{"formula": "TiNbSi2", "sg": "Pmmm, No. 47", "xc": "DFT-LDA", "remark": "without LO-TO splitting", "highest phonon wavenumber at q = 0 (without LO–TO splitting) [cm^-1]": 407}
{"formula": "Zn2HfSnO6", "sg": "R3", "xc": "GGA-PBEsol", "remark": "without LO-TO splitting", "highest phonon wavenumber at q = 0 (without LO–TO splitting) [cm^-1]": 720}
{"formula": "NbP", "sg": "I4_1md, No. 109", "case": "-0.5% biaxial strain in the (001) plane", "xc": "GGA-PBEsol", "remark": "without LO-TO splitting", "highest phonon wavenumber at q = 0 (without LO–TO splitting) [cm^-1]": 390, "measured": "unstrained NbP (non-centrosymmetric body-centred tetragonal (NbAs type), I41md): highest zone-centre phonon 389.2 cm⁻¹ (single crystal, 300 K, polarized micro-Raman)"}
{"formula": "WSeTe", "case": "nanosheet, +1.6% biaxial strain in its plane", "xc": "GGA-PBE", "remark": "without LO-TO splitting", "highest phonon wavenumber at q = 0 (without LO–TO splitting) [cm^-1]": 269}
{"formula": "GaB3As2Sb2", "sg": "P3m1, No. 156", "xc": "SevenNet-0 (machine-learned potential)", "remark": "without LO-TO splitting", "highest phonon wavenumber at q = 0 (without LO–TO splitting) [cm^-1]": 603}
{"formula": "theta-TaN", "xc": "r²SCAN", "remark": "without LO-TO splitting", "highest phonon wavenumber at q = 0 (without LO–TO splitting) [cm^-1]": 541}
{"formula": "half-Heusler GdPtSb", "xc": "GGA-PBEsol", "remark": "without LO-TO splitting", "highest phonon wavenumber at q = 0 (without LO–TO splitting) [cm^-1]": 151}
{"formula": "LuCuNBr", "sg": "P3m1", "case": "on the lattice of LuCuNI", "xc": "GGA-PBE", "remark": "without LO-TO splitting", "highest phonon wavenumber at q = 0 (without LO–TO splitting) [cm^-1]": 558}